Simulation summary

formula; space group; functional; remark; result; measured
fcc molybdenum; -; EAM (force field); doubtful: the cell is unstable against strain in DFT; "Hill shear modulus 53.40 GPa; Hill Young's modulus E_H 141.4 GPa; C11 174.8 GPa; C12 113.8 GPa; C44 77.71 GPa; Poisson's ratio ν_H in the Hill approximation 0.324"; "Mo (Im-3m): shear modulus = 119.64 GPa (polycrystal, 298 K), Young's modulus = 324 GPa (wire); Mo (bcc, Im-3m): Poisson's ratio = 0.3 (polycrystal, from sound speeds)"
fcc cobalt metal; -; EAM (force field); -; "Hill shear modulus 59.92 GPa; Hill Young's modulus E_H 161.4 GPa; C11 213.5 GPa; C12 157.4 GPa; C44 99.08 GPa"; "Young's modulus = 199.7 GPa (β (fcc), 298 K), C11 = 225 GPa (298 K), C12 = 160 GPa (298 K), C44 = 92 GPa (298 K); Co (hcp (A3), P63/mmc): shear modulus = 79.92 GPa"
SnGaIr2; P-6m2; PET-OMAD-S (machine-learned potential); -; "Hill shear modulus 38.86 GPa; Hill Young's modulus E_H 108.1 GPa; C11 168.4 GPa; C12 149.2 GPa; C13 149.1 GPa; C33 313.8 GPa"; -
WO3; P4/nmm; PET-MAD-S 1.6 (machine-learned potential); -; "Hill shear modulus 85.61 GPa; Hill Young's modulus E_H 215.0 GPa; C11 308.7 GPa; C12 168.5 GPa; C13 82.62 GPa; C33 156.7 GPa"; -
ordered SnSe0.5Te0.5; R-3m; DFT (LDA); -; "Hill shear modulus 32.96 GPa; Hill Young's modulus E_H 82.44 GPa; C11 98.45 GPa; C12 26.05 GPa; C13 42.29 GPa; C33 77.86 GPa"; -
RuCoPt2Si8; P4mm; MACE-MPA-0 (machine-learned potential); -; "Hill shear modulus 15.28 GPa; Hill Young's modulus E_H 44.32 GPa; C11 178.2 GPa; C12 111.8 GPa; C13 149.3 GPa; C33 184.4 GPa"; -
CrBeN2; P63/mmc; MACE-MPA-0 (machine-learned potential); -; "Hill shear modulus 98.33 GPa; Hill Young's modulus E_H 263.9 GPa; C11 441.5 GPa; C12 269.9 GPa; C13 126.2 GPa; C33 579.1 GPa"; -
In3GaP3Sb; Pmm2; PET-OMat-S (machine-learned potential); -; "Hill shear modulus 27.67 GPa; Hill Young's modulus E_H 70.66 GPa; Poisson's ratio ν_H in the Hill approximation 0.277; H_V (empirical estimate) 4.179 GPa; longitudinal wave velocity of the polycrystalline aggregate 4.312 km s⁻¹; transverse sound velocity v_t of the polycrystalline aggregate 2.396 km s⁻¹"; -